When W<sub>3</sub>Te<sub>2</sub>S<sub>4</sub> (space group Cm) is calculated with DFT-HSE06, the computed minimum direct energy gap is 1.52 eV.
When berlinite (AlPO<sub>4</sub>) (space group P3<sub>1</sub>21) is calculated with the Bethe-Salpeter equation (on r2SCAN's bands), the BSE-calculated electron–hole binding energy of the lowest-lying spin-singlet exciton is 1.198 eV, the energy of the first bright exciton relative to the lowest singlet exciton is 1083 meV, the splitting between the lowest singlet and the first non-dark singlet is 59 meV, the total oscillator strength of the first bright excitonic transition is 0.21 per nm³, the lowest bright exciton oscillator strength for optimally polarised light is 0.6 per nm³ and the energy of the lowest singlet exciton relative to the lowest triplet is 198.7 meV.
When CoMoCl<sub>5</sub> (space group P-1) is calculated with PBE0, the E<sub>g</sub> (PBE0) is 3.77 eV.
When Pr<sub>2</sub>Zn<sub>17</sub> (space group R-3m) is calculated with DFT-PBE, the cell volume per atom is 16.6 Å^3/atom. In experiments on it, the volume is 16.58 Å³/atom (diffraction).
We ran DFT-HSE06 on RaHfO<sub>3</sub> (space group Pm-3m) and found that its computed minimum direct energy gap is 5.25 eV, its density is 10.05 g cm⁻³ and its energy relative to competing phases is -51 meV per atom.
When Ti6TlPbN (space group P3m1) is calculated with DFT (LDA), the total magnetic moment per atom is 0.00 μB per atom.
When As2Se2S (space group Cm) is calculated with vdW-DF-cx, the cell volume per atom is 23.3 Å^3/atom.
We ran r2SCAN+U on CsNaCoO<sub>3</sub> (space group Cmcm) and found that its computed minimum direct energy gap is 0.67 eV.